DFT results

| formula | symmetry | case | theory | remark | result | experiment |
|---|---|---|---|---|---|---|
| trigonal Hf3CoNi2Si3 | P3m1 | - | SevenNet-0 (machine-learned potential) | - | formation energy -0.55 eV per atom | - |
| tetragonal Ni3Au2Zn3 | P-4m2 | - | revTPSS | - | volume 12.8 Å³ per atom | - |
| tetragonal HfV4C4P | I4/mmm | - | SCAN+rVV10 | - | density of states within about 0.2 eV of the Fermi level 0.670 states/eV per atom | - |
| In3PtAu2 | P4/mmm | - | LDA | - | density of states within about 0.2 eV of the Fermi level 0.325 states/eV per atom; shear modulus (Hill average) 20.00 GPa; Young's modulus (Hill average) 57.11 GPa; elastic constant C11 147.7 GPa; elastic constant C12 119.7 GPa; elastic constant C13 122.2 GPa | - |
| trigonal TiCo2Si6 | P-3m1 | -3% biaxial strain in the (11-20) plane | LDA (VWN) | - | density of states within about 0.2 eV of the Fermi level 0.366 states/eV per atom | - |
| monoclinic ordered Hf0.5Ti0.5Au | C2/m | +3.6% uniaxial strain along [100], other dimensions held | HISS | - | density of states within about 0.2 eV of the Fermi level 0.305 states/eV per atom; spin polarisation near the Fermi level -6.80 %; largest spin moment on one atom 1.404 μB | - |
| trigonal Ta2MoS2Se4 | P3m1 | - | vdW-DF-cx | - | formation energy -0.92 eV per atom | - |
| MnB2 | P6/mmm | -1.2% uniaxial strain along [0001] | r²SCAN | - | net magnetic moment 0.00 μB per atom | unstrained MnB2 (AlB2 type, P6/mmm): saturation moment per atom = 0.0633 μB |
| trigonal VWZn | P3m1 | +2% biaxial strain in the (11-20) plane, other dimensions held | r²SCAN | - | mean distance to the nearest neighbour 2.619 Å; shortest distance from Zn to its first shell of neighbours 2.619 Å; longest distance from Zn to its first shell of neighbours 3.145 Å | - |
| monoclinic MgSc2HfN4 | P2/m | - | r²SCAN | - | volume 11.2 Å³ per atom | - |
| rhombohedral MnFe3 | R-3m | +2.4% uniaxial strain along [0001] | GGA-PBEsol | - | mean transverse strain -0.595 % | - |
| Ni2Ag2In5Bi | P3m1 | +1.5% biaxial strain in the (0001) plane | SevenNet-0 (machine-learned potential) | - | energy relative to the unstrained cell 2.227 meV/atom; mean in-plane stress, positive in tension 1.089 GPa | - |
| cubic Sr2BiTaO6 | Fm-3m | - | GGA-PBEsol | without LO-TO splitting | highest zone-center phonon frequency 835 cm⁻¹ | - |
| Si4H8N2S2 | C2/c | -2% biaxial strain in the (100) plane | HSE | - | theoretical band gap 4.34 eV | - |
| tetragonal ordered Hf0.5Zr0.5Pt6In | I4/mmm | - | HSE12s | - | theoretical band gap 0.00 eV | - |
| trigonal CoTeBr | P3m1 | on the lattice of RhTeBr | LDA | - | shear modulus (Hill average) 15.38 GPa; Young's modulus (Hill average) 36.69 GPa; elastic constant C11 96.24 GPa; elastic constant C12 24.20 GPa; elastic constant C13 6.42 GPa | - |
| tetragonal ordered In0.6Ga0.4Sb0.8As0.2 | I-4m2 | - | HSE | doubtful: it includes the strain energy of another functional's geometry | formation energy -0.25 eV per atom | - |
| rhombohedral LaScO3 | R-3c | - | HSE | - | theoretical band gap 5.84 eV | LaScO3 (Pnma): band gap = 6.0 eV (onset of optical conductivity) |
| tetragonal Fe6PtPdIr2 | P4mm | - | LDA | not the ground state | density of states within about 0.2 eV of the Fermi level 1.211 states/eV per atom; spin polarisation near the Fermi level -4.78 %; largest spin moment on one atom 2.540 μB | - |
| TaNb2Ni2Al7 | Cm | -1.5% uniaxial strain along [010] | HSE | - | density of states within about 0.4 eV of the Fermi level 0.376 states/eV per atom | - |
| H2CdF4 | C2/m | - | HSE06+D3(BJ) | - | theoretical smallest direct gap 6.622 eV | - |
| CsHgScCl6 | P312 | - | HSE | - | bulk modulus 15 GPa | - |
| monoclinic C2H5N3S3 | Cc | - | HSE06+D3 | - | volume 12.3 Å³ per atom | - |
| SrCo2NiF8 | P2/m | - | GGA-PBEsol | not the ground state; doubtful: the gap is so narrow that the bands may be inverted | hole mass (harmonic mean over directions) 6.154 m_e | - |
| tetragonal CdPbSeTe | P4/nmm | at 4 GPa | GGA-PBEsol | - | refractive index at 193 nm 1.223; extinction coefficient at 193 nm 1.808 | - |
| trigonal ordered LiVSe1.5S0.5 | P3m1 | on the lattice of Li2Nb2Se3S | GGA-PBEsol | - | bulk modulus 53 GPa | - |
| defect chalcopyrite CdAl2Se4 | I-4 | - | LDA | - | hole mass (harmonic mean over directions) 0.369 m_e | - |
| rhombohedral ordered ScAs0.5Sb0.5 | R-3m | - | SCAN | - | density of states within about 0.2 eV of the Fermi level 0.160 states/eV per atom; mean Fermi velocity 6.708 10⁵ m/s | - |
| tetragonal ordered AgBr0.5I0.5 | P4/mmm | - | LDA | - | bulk modulus 59 GPa | - |
| Ru4Ni5 | I4/mmm | - | HSE | - | formation energy 0.30 eV per atom | - |
| cubic AgTlGeF6 | F-43m | - | GGA-PBEsol | - | Poisson's ratio (Hill average) 0.423; longitudinal speed of sound in a polycrystal 3.223 km/s; transverse speed of sound in a polycrystal 1.180 km/s; elastic Debye temperature 155.8 K | - |
| triclinic C12H4N2Se2 | P-1 | - | HSE06+D3 | - | theoretical smallest direct gap 1.282 eV | - |